Calculated properties

Q: What does PBE+U give for monoclinic Tl₃CoMnO₈ (P2₁/m)?
A: The largest spin moment on one atom is 0.040 μB.

Task: estimate the LDA result for a sheet of GaSb.
Answer: lowest optical phonon at the zone centre (negative if imaginary) 51.38 cm⁻¹

Task: estimate the PBEsol result for GaAlO3 (R32) (-3.6% biaxial strain in the (11-20) plane).
Answer: lattice constant c 25.58 Å, density 5.508 g/cm³, mean distance to the nearest neighbour 1.849 Å, shortest distance from Ga to its first shell of neighbours 1.860 Å, longest distance from Ga to its first shell of neighbours 2.085 Å and strain normal to the (11-20) plane 2.603 %

Task: estimate the PW91 result for rhombohedral Cu₃TeS₃Cl (R3m) (biaxially strained by +0.5% in the (112̄0) plane).
Answer: mean electron effective mass 0.38 electron masses

Task: estimate the PBE result for cubic Al₄P₃N (P4̄3m) (remark: without LO-TO splitting).
Answer: highest zone-center phonon frequency 499 cm⁻¹

Q: What does PBEsol give for tetragonal InTe (I4/mcm)?
A: The volume is 30.4 Å³ per atom.
As measured, InTe (Fm-3m) has a volume of 29.22 Å³/atom (diffraction).

Task: estimate the PBE+D3 result for rhombohedral ZnSiS₃ (R3c).
Answer: theoretical smallest direct gap 0.501 eV

Task: estimate the PBEsol result for trigonal GaB₂N₂P (P3m1) (under 4 GPa).
Answer: lattice constant a 2.985 Å, lattice constant c 7.385 Å, density 4.380 g/cm³, mean distance to the nearest neighbour 1.738 Å, shortest distance from N to its first shell of neighbours 1.552 Å and longest distance from N to its first shell of neighbours 1.944 Å